Computed values

| Formula | Space group | System | Functional | Result | observed |
|---|---|---|---|---|---|
| RbCr3O8 | C2/m | - | DFT (r2SCAN) | density 3.28 g/cm³; E_hull (compound itself excluded from the hull) -39 meV atom⁻¹; atomisation energy per atom 4.89 eV/atom | - |
| tetragonal γ-AlLiO₂ | - | - | DFT (PBEsol) | magnetic moment 0.0 Bohr magnetons per atom | - |
| AlMn₄Mo₂Ti | R3̄m | - | DFT (r2SCAN) | density 7.86 g/cm³; atomisation energy per atom 4.10 eV/atom; total density of states (TDOS) at E_F 0.371 per eV per atom | - |
| V₂CrI₆ | C2/m | - | hybrid DFT (HSE06) | E_g (HSE06) 1.76 eV | - |
| Cs2NaVF6 | R-3m | - | r2SCAN+U | formation energy per atom -3.2 eV/atom | - |
| FeCuS₂ | Pmc2₁ | - | DFT (r2SCAN) | V/N 18 Å^3/atom | FeCuS2 (I-42d): volume 18.22 Å³/atom (diffraction) |
| VScBa₂O₆ | Fm3̄m | - | DFT (r2SCAN) | formation energy per atom -3.2 eV/atom | - |
| PdRe₂ | P3̄m1 | spin-restricted | DFT (r2SCAN) | density 17.96 g/cm³; atomisation energy per atom 6.40 eV/atom; total density of states (TDOS) at E_F 0.89 per eV per atom | - |